Task: estimate the BEEF-vdW result for dimorphite (As4S3) (Pnma).
Answer: a 9.767 Å, unit-cell parameter b 9.036 Å and lattice parameter c 10.811 Å
In experiments on it, a = 11.21, b = 9.9, c = 6.58 Å (diffraction, on the paper's own axes).

Task: estimate the OFR2 result for CaZn2 (Imma).
Answer: incompressibility 53 GPa

Q: What does B3LYP give for In2O16Rb2Te6 (P-1)?
A: The E_f is -1.28 eV per atom.

Q: What does PBE+D3 give for A15 V3Ge (Pm-3n)?
A: The G_iso is 53.7 GPa, the polycrystalline Young's modulus E is 148 GPa, the ν_iso is 0.378, the elastic constant C11 is 266 GPa, the elastic constant C12 is 170 GPa and the elastic constant C13 is 170 GPa.
Experimentally, it has a C11 of 297 GPa and a C12 of 108.2 GPa (A15, single crystal, 298 K).

Q: What does DFT-PBE give for rock-salt europium sulfide (Fm-3m)?
A: The G_iso is 39.2 GPa, the polycrystalline Young's modulus E is 94.0 GPa, the ν_iso is 0.197, the elastic constant C11 is 134 GPa, the elastic constant C12 is 10.6 GPa and the elastic constant C13 is 10.6 GPa.
Measurements on it find a C11 of 131 GPa (cubic, 77 K) and a C12 of 11 GPa (cubic, 77 K).

Task: estimate the BLYP result for CsCuZrS3 (Cmcm).
Answer: atomic volume 26.2 Å³/atom

Q: What does HSE06+D3 give for manganese(III) oxide (Pbca)?
A: The a is 9.358 Å, the unit-cell parameter b is 9.412 Å and the lattice parameter c is 9.318 Å.
In the lab, it shows a = 9.408, b = 9.449, c = 9.374 Å (2 K, neutron powder diffraction, on the paper's own axes).

Task: estimate the DFT-HSE06 result for wurtzite AlN (P63mc).
Answer: calculated VBM–CBM gap 5.62 eV
Experimentally, it has a band gap of 6.2 eV (wurtzite, 300 K, direct).

Q: What does LAK give for europium(III) fluoride (Pnma)?
A: The atomic volume is 12.9 Å³/atom.
When it is measured, the volume is 12.74 Å³/atom (diffraction).

Q: What does DFT-PBEsol give for tetragonal thallium indium ditelluride?
A: The calculated VBM–CBM gap is 0.16 eV.
Experimentally, it has a band gap of 0.86 eV (indirect).

Task: estimate the revTPSS result for chromium(II) orthosilicate (Fddd).
Answer: atomic volume 10.8 Å³/atom
As measured, it has a volume of 10.89 Å³/atom (diffraction).

Q: What does rVV10 give for chalcopyrite AgAlSe2 (I-42d)?
A: The E_f is -0.59 eV per atom.

Q: What does vdW-DF-cx give for phosphoric acid (P21/c)?
A: The atomic volume is 10.2 Å³/atom.
In experiments on it, the volume is 8.67 Å³/atom (295 K, diffraction).

Task: estimate the HSE06+D3 result for wurtzite-derived beryllium silicon nitride.
Answer: calculated direct band gap 6.64 eV

Q: What does optB88-vdW give for Cr23C6 (Fm-3m)?
A: The a is 10.534 Å.
In experiments on Cr23C6 (Fm-3m), a = 10.659 Å (complex fcc).

Task: estimate the BLYP result for chalcopyrite silver aluminum sulfide.
Answer: a 5.858 Å and lattice parameter c 10.648 Å
Measurements on AgAlS2 (I-42d) find a = 5.69 Å (chalcopyrite, X-ray diffraction).